Simulation summary

- C₃H₃BrN₂Se₃ [P2₁/m, No. 11]: r2SCAN+rVV10 (remark: doubtful) effective mass of electrons 2.14 m0
- MgCd₂Sn₂Se₅ [R-3m, No. 166]: DFT (r2SCAN) lattice parameter along the a axis 4.089 Å, c-axis lattice parameter 50.20 Å, mass per unit volume 6.039 g/cm3, nearest-neighbor distance averaged over all atoms 2.875 Å
- Tl₂SnF₂Cl₄ [C2/m, No. 12]: RS-DDH theoretical lowest direct band-gap energy E_dir 5.425 eV
- cesium diuranate [C2/m, No. 12], under biaxial strain of +2.25% in the (001) plane: DFT (r2SCAN) (remark: without LO-TO splitting) highest-frequency Γ mode without LO–TO splitting 790 1/cm
- MgY₂Se₄ [I-4, No. 82]: DFT (LDA) heat of formation -1.40 eV atom⁻¹
- Zr₆RuGa₂ [P-62m, No. 189]: DFT (LDA) heat of formation -0.47 eV atom⁻¹
- Lu6MnAs2 [P-62m]: DFT (r2SCAN) heat of formation -0.73 eV atom⁻¹
- nickel monosilicide [P2₁/c, No. 14]: SOGGA atomic volume 11.3 Å³/atom; vs measured: NiSi (Pnma): volume 12.09 Å³/atom (diffraction)
- Pb3MgS4 [P4/mmm]: PET-MAD-S 1.6 (machine-learned potential) polycrystalline shear modulus in the Voigt-Reuss-Hill approximation 26.66 GPa, Hill Young's modulus E_H 69.21 GPa, elastic stiffness coefficient c11 93.40 GPa, elastic stiffness coefficient c12 56.11 GPa, elastic stiffness coefficient c13 22.58 GPa, elastic stiffness coefficient c33 124.1 GPa
- C₄H₁₀N₂O₂ [Pnma, No. 62], under biaxial strain of +0.8% in the (100) plane: HSE06+D3 longest center-to-vertex distance in the O coordination polyhedron 1.262 Å, lattice strain Δd/d_0 of the (100) planes -0.695 %
- La₄AgO₇ [C2/m, No. 12]: DFT (r2SCAN) lattice parameter along the a axis 13.35 Å, lattice parameter b 4.167 Å, c-axis lattice parameter 9.377 Å, mass per unit volume 6.819 g/cm3, nearest-neighbor distance averaged over all atoms 2.270 Å, cell angle beta (conventional cell) 133.6 deg
- Mg₂Al₂Se₅ [P-3m1, No. 164]: HSE06+D3 effective mass of electrons 0.20 m0
- InB₃P₃As [Cm, No. 8], under biaxial strain of +0.5% in the (001) plane: PET-OMat-S (machine-learned potential) strain energy 0.471 meV/atom, mean in-plane normal stress in the tension-positive convention 0.920 GPa
- Heusler Co₂MnGa: DFT (r2SCAN) lattice parameter along the a axis 5.680 Å, mass per unit volume 8.790 g/cm3, nearest-neighbor distance averaged over all atoms 2.460 Å; vs measured: a = 5.77 Å (L21 full Heusler, 300 K, powder XRD)
- VCo₂Ga [Fm-3m, No. 225]: PET-OMat-S (machine-learned potential) atomic volume 12.0 Å³/atom; vs measured: volume 12.08 Å³/atom (diffraction)
- aluminum nitride, +3.38% shear deformation between [11-20] and [1-100]: HISS theoretical bandgap energy 6.76 eV; vs measured: unstrained AlN (wurtzite, P63mc): band gap 6.2 eV (298 K)
- K2Ge2Br4ICl [Pm]: DFT (PBEsol) (remark: doubtful) hole effective mass m_h* harmonically averaged over directions 1.453 m0
- Ti3Rh6Fe2Ir [C2/m]: DFT (PBEsol) heat of formation -0.54 eV atom⁻¹
- PdAu [R-3m, No. 166], under biaxial strain of -3% in the (11-20) plane: DFT (r2SCAN) mean density of states in a window of roughly ±0.2 eV centred on E_F 0.655 states/eV per atom, average electron speed at the Fermi level 4.951 10⁵ m/s, strain energy 19.66 meV/atom, mean in-plane normal stress in the tension-positive convention -6.209 GPa
- Mn₅Fe₂Ni₇ [P4/mmm, No. 123]: DFT (PBEsol) lowest q = 0 optical phonon frequency ν_opt (minus sign if imaginary) 64.16 1/cm
- MoPdSe4 [P21/c]: hybrid DFT (HSE06) mean density of states in a window of roughly ±0.4 eV centred on E_F 0.434 states/eV per atom
- ordered Ge₁.₅Sn₀.₅C₃ [R3m, No. 160]: r2SCAN+rVV10 atomic volume 11.6 Å³/atom
- copper germanate [P2₁/c, No. 14], under biaxial strain of +3% in the (001) plane: vdW-DF2 theoretical bandgap energy 0.00 eV; vs measured: unstrained CuGeO3 (Pmma): optical gap 3.5 eV (roughly, at an unstated temperature, from the absorption edge)
- Sc₂Al₂B₃N₇ [Imm2, No. 44], in the Ga₂Al₂B₃N₇ lattice: TASK effective mass of electrons 0.49 m0
- coesite (silica), under biaxial strain of -2% in the (100) plane: mBJ effective mass of electrons 0.53 m0; vs measured: SiO2 (amorphous): electron mass 0.5 m_e (film, tunnelling effective mass, thermally grown thin oxide, Fowler-Nordheim tunnelling)
- KAg₃ZnC₆N₆ [P312, No. 149]: HLE16 hole effective mass m_h* harmonically averaged over directions 1.735 m0
- Ti [Fm-3m]: GFN1-xTB (tight binding) atomic volume 18.4 Å³/atom; vs measured: Ti (P63/mmc): volume 17.66 Å³/atom (diffraction)
- Ti₂MoGe₆ [C222, No. 21], in the V₂MoGe₆ lattice: PET-OMAD-S (machine-learned potential) bulk modulus K 171 GPa
- Pb2CdSn3S6 [C2/m], -2% uniaxial strain along [100]: PET-OMAD-S (machine-learned potential) atomic volume 23.6 Å³/atom
- LuInSn₂ [P4/nmm, No. 129]: HSEsol mean density of states in a window of roughly ±0.2 eV centred on E_F 0.355 states/eV per atom
- ilmenite-type zinc metastannate [R-3, No. 148]: DFT (PBEsol) polycrystalline shear modulus in the Voigt-Reuss-Hill approximation 46.06 GPa, Hill Young's modulus E_H 126.3 GPa, elastic stiffness coefficient c11 293.8 GPa, elastic stiffness coefficient c12 150.2 GPa, elastic stiffness coefficient c13 99.96 GPa
- CaPdSb [P6₃/mmc, No. 194], in the SrPdSb lattice: DFT (r2SCAN) nearest-neighbor distance averaged over all atoms 2.909 Å, Ca-site bond length averaged over the 12 nearest neighbours 3.488 Å